Crystal & Symmetry & lab value & Theory & Result \\
\hline
Ga1 O3 Sn1 & #162 & - & HSE06 & theoretical Eg (direct) 2.92 eV \\
Sr3ZnTa2O9 & P-3m1 & - & HSE06 & theoretical Eg (direct) 5.29 eV \\
Ag2 Ga2 S1 Se3 & #5 & - & HSE06 & theoretical Eg (direct) 1.67 eV; theoretical Eg (with SOC) 1.63 eV \\
Hf1 O4 V1 & #12 & - & HSE06 & theoretical Eg (direct) 3.21 eV; crystal density 6.28 g/cc; ΔE vs. competing phases 26 meV atom⁻¹ \\
CaFe2O4-type SrY2O4 & - & band gap 6.1 eV (vacuum-ultraviolet reflectance), density 5.28 g/cm³ (polycrystal, 298 K, 98.8% dense, geometric measurement) & HSEsol & theoretical Eg (direct) 5.24 eV; crystal density 5.51 g/cc; ΔE vs. competing phases -7 meV atom⁻¹ \\
Ru1 Si2 & #64 & - & HSE06 & theoretical Eg (direct) 1.14 eV; theoretical Eg (with SOC) 1.13 eV \\
As1 Cu2 Li1 S4 & #121 & - & HSE06 & theoretical Eg (direct) 1.78 eV \\
Mn3 Se6 Si2 & #163 & - & HSE06 & theoretical Eg (direct) 2.32 eV; theoretical Eg (with SOC) 2.03 eV \\
Ge1 Pt1 Se1 & #29 & density 10.52 g/cm³ (orthorhombic, X-ray density) & HSEsol & theoretical Eg (direct) 1.54 eV; theoretical Eg (with SOC) 1.00 eV; crystal density 10.74 g/cc; ΔE vs. competing phases -204 meV atom⁻¹ \\
chalcopyrite AgInTe2 & - & smallest direct gap 1.12 eV (300 K, absorption) & HSE06 & theoretical Eg (direct) 0.99 eV \\
Cl1 Cs2 N3 & #127 & - & HSE06 & theoretical Eg (direct) 5.17 eV \\
Cr1 Cu6 O8 & #225 & - & HSE06 & theoretical Eg (direct) 2.00 eV; crystal density 5.08 g/cc; ΔE vs. competing phases 106 meV atom⁻¹ \\
Ir1 O4 Sr1 & #15 & - & HSE06 & theoretical Eg (direct) 1.92 eV \\
Au1 K2 P1 & #63 & - & HSE06 & theoretical Eg (direct) 1.49 eV \\
Ca4 Mn1 O5 & #12 & - & HSE06 & theoretical Eg (direct) 4.41 eV; crystal density 3.72 g/cc; ΔE vs. competing phases 24 meV atom⁻¹ \\
Sr(SH)I & P63mc & - & HSE06 & theoretical Eg (direct) 4.90 eV \\
β-K2Te2 & P63/mmc & - & HSE06 & theoretical Eg (direct) 1.45 eV \\
perovskite CsCaH3 & - & - & HSE06 & theoretical Eg (direct) 4.30 eV \\
Li8TiO6 & P63cm & - & HSE06 & theoretical Eg (direct) 6.01 eV \\
P2 Se5 & #43 & - & HSE06 & theoretical Eg (direct) 2.56 eV \\
Cs1 Cu3 Lu2 Se5 & #63 & - & HSE06 & theoretical Eg (direct) 2.28 eV \\
Co1 Li1 Sn1 Ti1 & #216 & - & r2SCAN & theoretical Eg (direct) 1.63 eV \\
Bi1 In1 O4 & #13 & - & HSE06 & theoretical Eg (direct) 1.15 eV; theoretical Eg (with SOC) 1.20 eV \\
Al2 N2 O3 Si1 Sr1 & #19 & - & HSE06 & theoretical Eg (direct) 5.29 eV; theoretical Eg (with SOC) 5.29 eV \\